First-principles data

- LaCrO3 (space group R-3c): r2SCAN+U frequency of the highest phonon mode 744 cm⁻¹, average phonon frequency ⟨ω⟩ 338 cm⁻¹, Debye temperature from the first moment of the phonon density of states 649 K, largest gap in the phonon spectrum 77 cm⁻¹, zero-point vibrational energy 62.9 meV per atom, heat capacity per unit mass at constant volume and 298 K 0.409 J/(g K)
- GaAlCl4 (space group Pnna): r2SCAN+rVV10 frequency of the highest phonon mode 530 cm⁻¹, ω$_{LO}$,max at Γ 530 cm⁻¹, average phonon frequency ⟨ω⟩ 176 cm⁻¹, Debye temperature from the first moment of the phonon density of states 339 K, largest gap in the phonon spectrum 142 cm⁻¹, zero-point vibrational energy 32.8 meV per atom
- monoclinic HfTaO$_{3}$N (space group P2$_{1}$, #4): DFT-r2SCAN frequency of the highest phonon mode 823 cm⁻¹, ω$_{LO}$,max at Γ 822 cm⁻¹, average phonon frequency ⟨ω⟩ 394 cm⁻¹, Debye temperature from the first moment of the phonon density of states 756 K, largest gap in the phonon spectrum 0 cm⁻¹, zero-point vibrational energy 73.3 meV per atom
- zircon-type NbBO$_{4}$: DFT-r2SCAN frequency of the highest phonon mode 1145 cm⁻¹, ω$_{LO}$,max at Γ 1143 cm⁻¹, average phonon frequency ⟨ω⟩ 543 cm⁻¹, Debye temperature from the first moment of the phonon density of states 1042 K, largest gap in the phonon spectrum 31 cm⁻¹, zero-point vibrational energy 101.0 meV per atom
- tetragonal Cu$_{2}$AlBSe$_{4}$ (space group I$\bar{4}$, #82): DFT-r2SCAN frequency of the highest phonon mode 561 cm⁻¹, ω$_{LO}$,max at Γ 550 cm⁻¹, average phonon frequency ⟨ω⟩ 222 cm⁻¹, Debye temperature from the first moment of the phonon density of states 427 K, largest gap in the phonon spectrum 141 cm⁻¹, zero-point vibrational energy 41.4 meV per atom
- orthorhombic aluminum oxyfluoride (space group Pnma, #62): DFT-r2SCAN frequency of the highest phonon mode 948 cm⁻¹, ω$_{LO}$,max at Γ 944 cm⁻¹, average phonon frequency ⟨ω⟩ 447 cm⁻¹, Debye temperature from the first moment of the phonon density of states 858 K, largest gap in the phonon spectrum 14 cm⁻¹, zero-point vibrational energy 83.2 meV per atom
- cubic K$_{2}$NaCuF$_{6}$ (space group Fm$\bar{3}$m, #225): DFT-r2SCAN frequency of the highest phonon mode 556 cm⁻¹, ω$_{LO}$,max at Γ 553 cm⁻¹, average phonon frequency ⟨ω⟩ 236 cm⁻¹, Debye temperature from the first moment of the phonon density of states 453 K, largest gap in the phonon spectrum 96 cm⁻¹, zero-point vibrational energy 43.9 meV per atom
- trigonal AgPd$_{2}$S$_{3}$ (space group P$\bar{3}$m1, #164): DFT-r2SCAN (remark: may be too low, without LO-TO splitting) frequency of the highest phonon mode 340 cm⁻¹
- orthorhombic Rb$_{2}$BiMoO$_{4}$(PO$_{4}$) (space group Ibca, #73): DFT-r2SCAN frequency of the highest phonon mode 1120 cm⁻¹, average phonon frequency ⟨ω⟩ 358 cm⁻¹, Debye temperature from the first moment of the phonon density of states 688 K, largest gap in the phonon spectrum 135 cm⁻¹, zero-point vibrational energy 66.7 meV per atom, heat capacity per unit mass at constant volume and 298 K 0.386 J/(g K)
- C7H6N2S (space group P21/m): r2SCAN+rVV10 frequency of the highest phonon mode 3337 cm⁻¹, ω$_{LO}$,max at Γ 3337 cm⁻¹, average phonon frequency ⟨ω⟩ 1116 cm⁻¹, Debye temperature from the first moment of the phonon density of states 2140 K, largest gap in the phonon spectrum 1517 cm⁻¹, zero-point vibrational energy 207.5 meV per atom
- quadruple perovskite SrCu$_{3}$Ru$_{4}$O$_{12}$: DFT-r2SCAN (remark: may be too low, without LO-TO splitting) frequency of the highest phonon mode 615 cm⁻¹
- TiSb2 (space group I4/mcm): DFT-r2SCAN frequency of the highest phonon mode 277 cm⁻¹, average phonon frequency ⟨ω⟩ 153 cm⁻¹, Debye temperature from the first moment of the phonon density of states 294 K, largest gap in the phonon spectrum 0 cm⁻¹, zero-point vibrational energy 28.5 meV per atom, heat capacity per unit mass at constant volume and 298 K 0.244 J/(g K)
- infinite-layer SrCuO2 (space group P4/mmm): DFT-r2SCAN (remark: may be too low, without LO-TO splitting) frequency of the highest phonon mode 549 cm⁻¹
- monoclinic MgMn$_{5}$Se$_{6}$ (space group C2/m, #12): DFT-r2SCAN frequency of the highest phonon mode 259 cm⁻¹, ω$_{LO}$,max at Γ 257 cm⁻¹, average phonon frequency ⟨ω⟩ 133 cm⁻¹, Debye temperature from the first moment of the phonon density of states 255 K, largest gap in the phonon spectrum 0 cm⁻¹, zero-point vibrational energy 24.7 meV per atom
- monoclinic LaTaN$_{3}$ (space group Cm, #8): DFT-r2SCAN frequency of the highest phonon mode 875 cm⁻¹, ω$_{LO}$,max at Γ 869 cm⁻¹, average phonon frequency ⟨ω⟩ 363 cm⁻¹, Debye temperature from the first moment of the phonon density of states 696 K, largest gap in the phonon spectrum 18 cm⁻¹, zero-point vibrational energy 67.5 meV per atom
- tetragonal MnRuSe$_{2}$ (space group P$\bar{4}$m2, #115): r2SCAN+rVV10 frequency of the highest phonon mode 289 cm⁻¹, average phonon frequency ⟨ω⟩ 172 cm⁻¹, Debye temperature from the first moment of the phonon density of states 329 K, largest gap in the phonon spectrum 28 cm⁻¹, zero-point vibrational energy 31.9 meV per atom, heat capacity per unit mass at constant volume and 298 K 0.297 J/(g K)
- monoclinic ordered CaHf$_{0.5}$Ti$_{0.5}$O$_{3}$ (space group P2$_{1}$/c, #14): DFT-r2SCAN frequency of the highest phonon mode 802 cm⁻¹, average phonon frequency ⟨ω⟩ 335 cm⁻¹, Debye temperature from the first moment of the phonon density of states 643 K, largest gap in the phonon spectrum 184 cm⁻¹, zero-point vibrational energy 62.3 meV per atom, heat capacity per unit mass at constant volume and 298 K 0.490 J/(g K)
- rhombohedral rubidium hexafluoroantimonate (space group R$\bar{3}$, #148): DFT-r2SCAN frequency of the highest phonon mode 680 cm⁻¹, ω$_{LO}$,max at Γ 680 cm⁻¹, average phonon frequency ⟨ω⟩ 272 cm⁻¹, Debye temperature from the first moment of the phonon density of states 522 K, largest gap in the phonon spectrum 241 cm⁻¹, zero-point vibrational energy 50.6 meV per atom
- trigonal BiGaTeO$_{6}$ (space group P312, #149): DFT-r2SCAN frequency of the highest phonon mode 724 cm⁻¹, ω$_{LO}$,max at Γ 724 cm⁻¹, average phonon frequency ⟨ω⟩ 362 cm⁻¹, Debye temperature from the first moment of the phonon density of states 695 K, largest gap in the phonon spectrum 0 cm⁻¹, zero-point vibrational energy 67.4 meV per atom
- GeSiS4 (space group I-4): DFT-r2SCAN frequency of the highest phonon mode 562 cm⁻¹, ω$_{LO}$,max at Γ 562 cm⁻¹, average phonon frequency ⟨ω⟩ 271 cm⁻¹, Debye temperature from the first moment of the phonon density of states 519 K, largest gap in the phonon spectrum 50 cm⁻¹, zero-point vibrational energy 50.3 meV per atom
- monoclinic ZnSeO$_{3}$·H$_{2}$O (space group P2$_{1}$/c, #14): r2SCAN+rVV10 frequency of the highest phonon mode 3575 cm⁻¹, ω$_{LO}$,max at Γ 3575 cm⁻¹, average phonon frequency ⟨ω⟩ 689 cm⁻¹, Debye temperature from the first moment of the phonon density of states 1321 K, largest gap in the phonon spectrum 1792 cm⁻¹, zero-point vibrational energy 128.1 meV per atom
- tetragonal FePdO$_{4}$ (space group I4$_{1}$md, #109): r2SCAN+U (remark: may be too low, without LO-TO splitting) frequency of the highest phonon mode 700 cm⁻¹
- cubic indium monotelluride (space group Fm$\bar{3}$m, #225): r2SCAN+rVV10 frequency of the highest phonon mode 121 cm⁻¹, average phonon frequency ⟨ω⟩ 82 cm⁻¹, Debye temperature from the first moment of the phonon density of states 157 K, largest gap in the phonon spectrum 0 cm⁻¹, zero-point vibrational energy 15.2 meV per atom, heat capacity per unit mass at constant volume and 298 K 0.203 J/(g K); vs lab value: InTe (I4/mcm): Debye temperature 169 K (single crystal, calorimetric, T^3 term of the specific heat)
- portlandite calcium hydroxide: r2SCAN+rVV10 frequency of the highest phonon mode 3803 cm⁻¹, ω$_{LO}$,max at Γ 3803 cm⁻¹
- orthorhombic BaAg$_{2}$Se$_{2}$ (space group Pnma, #62): r2SCAN+rVV10 frequency of the highest phonon mode 191 cm⁻¹, average phonon frequency ⟨ω⟩ 99 cm⁻¹, Debye temperature from the first moment of the phonon density of states 190 K, largest gap in the phonon spectrum 0 cm⁻¹, zero-point vibrational energy 18.4 meV per atom, heat capacity per unit mass at constant volume and 298 K 0.238 J/(g K)
- orthorhombic ZnMn$_{3}$F$_{8}$ (space group C222, #21): r2SCAN+U frequency of the highest phonon mode 483 cm⁻¹, ω$_{LO}$,max at Γ 483 cm⁻¹, average phonon frequency ⟨ω⟩ 245 cm⁻¹, Debye temperature from the first moment of the phonon density of states 471 K, largest gap in the phonon spectrum 0 cm⁻¹, zero-point vibrational energy 45.6 meV per atom
- monoclinic C$_{6}$H$_{6}$N$_{4}$S$_{2}$ (space group P2$_{1}$/c, #14): r2SCAN+rVV10 frequency of the highest phonon mode 3629 cm⁻¹, ω$_{LO}$,max at Γ 3629 cm⁻¹, average phonon frequency ⟨ω⟩ 1017 cm⁻¹, Debye temperature from the first moment of the phonon density of states 1951 K, largest gap in the phonon spectrum 1627 cm⁻¹, zero-point vibrational energy 189.2 meV per atom
- trigonal Sr$_{3}$Fe$_{2}$PtO$_{9}$ (space group P$\bar{3}$m1, #164): r2SCAN+U (remark: has imaginary modes; may be too low, without LO-TO splitting) frequency of the highest phonon mode 687 cm⁻¹
- BaNiMo2O8 (space group R-3): r2SCAN+U frequency of the highest phonon mode 913 cm⁻¹, ω$_{LO}$,max at Γ 909 cm⁻¹, average phonon frequency ⟨ω⟩ 363 cm⁻¹, Debye temperature from the first moment of the phonon density of states 697 K, largest gap in the phonon spectrum 381 cm⁻¹, zero-point vibrational energy 67.6 meV per atom
- rhombohedral gallium fluoride: DFT-r2SCAN frequency of the highest phonon mode 666 cm⁻¹, ω$_{LO}$,max at Γ 666 cm⁻¹, average phonon frequency ⟨ω⟩ 316 cm⁻¹, Debye temperature from the first moment of the phonon density of states 606 K, largest gap in the phonon spectrum 16 cm⁻¹, zero-point vibrational energy 58.7 meV per atom
- orthorhombic Mn$_{5}$Ge$_{2}$ (space group Ibam, #72): DFT-r2SCAN frequency of the highest phonon mode 278 cm⁻¹, average phonon frequency ⟨ω⟩ 167 cm⁻¹, Debye temperature from the first moment of the phonon density of states 321 K, largest gap in the phonon spectrum 0 cm⁻¹, zero-point vibrational energy 31.1 meV per atom, heat capacity per unit mass at constant volume and 298 K 0.392 J/(g K)
- monoclinic iridium(III) bromide (space group C2/m, #12): r2SCAN+rVV10 frequency of the highest phonon mode 230 cm⁻¹, ω$_{LO}$,max at Γ 230 cm⁻¹, average phonon frequency ⟨ω⟩ 148 cm⁻¹, Debye temperature from the first moment of the phonon density of states 285 K, largest gap in the phonon spectrum 36 cm⁻¹, zero-point vibrational energy 27.6 meV per atom